Calculated properties

intermetallic Zr₈Zn₄InGa₃ (Immm), -4.5% equibiaxial strain in (010) by DFT (PBEsol) → density of states within about 0.4 eV of the Fermi energy 0.705 states/eV per atom, strain energy 33.08 meV per atom, average in-plane stress (tensile positive) -6.269 GPa
intermetallic Pd₆CuAl₂ (Fmmm) by r2SCAN meta-GGA → atomic volume 14.1 Å3/atom
CaGa4O7 (C2/c), +2.4% uniaxial strain along [100] by r2SCAN meta-GGA → atomic volume 13.8 Å3/atom [measured: unstrained CaGa4O7 (C2/c): volume = 13.36 Å³/atom (diffraction)]
Al3 C2 N1 Ti6 (P6₃22), +1.5% equibiaxial strain in (0001) by PET-OMat-S (machine-learned potential) → atomic volume 14.1 Å3/atom